Computed values

With PET-OMat-S (machine-learned potential), we obtain for SrCu2Al9 [P6/mmm] (remark: without LO-TO splitting) a highest-frequency Γ mode without LO–TO splitting of 418 cm^-1.
Calculations on O4PbZn3 [P-4m2] with PBEsol (remark: without LO-TO splitting) yield a highest-frequency Γ mode without LO–TO splitting of 484 cm^-1.
With MACE-MPA-0 (machine-learned potential), we obtain for CdMn4Nb [F-43m] (in the unit cell of NbMn4In) (remark: without LO-TO splitting) a highest-frequency Γ mode without LO–TO splitting of 207 cm^-1.
With EAM (force field), we obtain for Ni2PtW [I-4m2] (remark: without LO-TO splitting) a highest-frequency Γ mode without LO–TO splitting of 255 cm^-1.
With optB88-vdW, we obtain for Ge2LaMg [P4/mmm] (remark: without LO-TO splitting) a highest-frequency Γ mode without LO–TO splitting of 197 cm^-1.
Calculations on LuVN2 [P63/mmc] with PET-MAD-S 1.6 (machine-learned potential) (remark: without LO-TO splitting) yield a highest-frequency Γ mode without LO–TO splitting of 729 cm^-1.
Calculations on Zn2ScPd2 [C2/m] with MACE-MPA-0 (machine-learned potential) (remark: without LO-TO splitting) yield a highest-frequency Γ mode without LO–TO splitting of 180 cm^-1.
Calculations on CdRh2Zn [Fm-3m] with PBEsol (remark: without LO-TO splitting) yield a highest-frequency Γ mode without LO–TO splitting of 219 cm^-1.
With PET-OMat-S (machine-learned potential), we obtain for BeCN2 [I-4m2] (+2% uniaxial strain along [001], other dimensions held) (remark: without LO-TO splitting) a highest-frequency Γ mode without LO–TO splitting of 2105 cm^-1.
Calculations on CoF6Sn [R-3] with PET-OMat-S (machine-learned potential) (remark: without LO-TO splitting) yield a highest-frequency Γ mode without LO–TO splitting of 573 cm^-1.
Calculations on HfS6Ti2 [R-3] with rVV10 (remark: without LO-TO splitting) yield a highest-frequency Γ mode without LO–TO splitting of 330 cm^-1.
With PBEsol, we obtain for hexagonal gallium(III) sulfide (remark: without LO-TO splitting) a highest-frequency Γ mode without LO–TO splitting of 394 cm^-1. Measurements on Ga2S3 (Cc) find a highest zone-centre phonon of 411 cm⁻¹ (powder, infrared spectroscopy).